PET-MAD-S 1.6 (machine-learned potential) gives the (11-20) surface of Y2CoAgSb2 [R3m] (9.1 Å film) a surface formation energy of 1.11 J/m².

HSE06+D3(BJ) gives chlorine on the sulfur site in sulvanite-type NbCu3S4 (doped with 12.5% chlorine) (remark: doubtful) a total spin moment ms of the cell of 1 Bohr magnetons and a largest local spin magnetic moment μ_spin of 0.453 Bohr magnetons.

PET-OMAD-S (machine-learned potential) gives 2H-TaS2 [P63/mmc, #194] (remark: doubtful: it includes the strain energy of another functional's geometry) an enthalpy of formation of -1.13 eV/atom. Experimentally, it has a formation enthalpy of -354 kJ/mol (powder, Kubaschewski's thermochemical tables).

GGA-PBEsol predicts that the (10-10) surface of wurtzite MgSe [P63mc] (18.3 Å film) has a surface formation energy of 0.47 J/m².